Q: What does PBEsol give for Ti2Zr3O10 (space group R-3m) (at 2 GPa)?
A: The V/N is 10.1 Å³/atom.

Task: estimate the PBEsol+D3 result for indium aluminum nitride (In₂AlN₃) (space group P3m1, No. 156) (under biaxial strain of +1% in the (0001) plane).
Answer: V/N 14.0 Å³/atom

Q: What does PBEsol give for rocksalt HfN (under biaxial strain of +2.4% in the (111) plane)?
A: The V/N is 11.7 Å³/atom.
Measurements on unstrained HfN (Fm-3m) find a volume of 11.53 Å³/atom (diffraction).

Q: What does EAM (force field) give for the Fe-Co-Pt compound Fe₅Co₄Pt (space group P4/mmm, No. 123) (remark: doubtful: it relaxed to a cell whose proportions differ from the given one's by over 8%)?
A: The V/N is 11.5 Å³/atom.

Q: What does MACE-MPA-0 (machine-learned potential) give for Sr (space group Im3̄m, No. 229)?
A: The V/N is 54.1 Å³/atom.
Experimentally, Sr (Fm-3m) has a volume of 56.32 Å³/atom (diffraction).

Q: What does PET-OMat-S (machine-learned potential) give for hexagonal close-packed Ni (under biaxial strain of +1.5% in the (0001) plane)?
A: The V/N is 11.0 Å³/atom.
When unstrained Ni (Fm-3m) is measured, the volume is 10.94 Å³/atom (diffraction).

Task: estimate the rSCAN result for HgSiNP (space group P3m1, No. 156) (-1.5% axial strain in the [112̄0] direction).
Answer: V/N 17.1 Å³/atom

Task: estimate the PBEsol result for Cu2MnSnS4 (space group Fmm2).
Answer: V/N 19.6 Å³/atom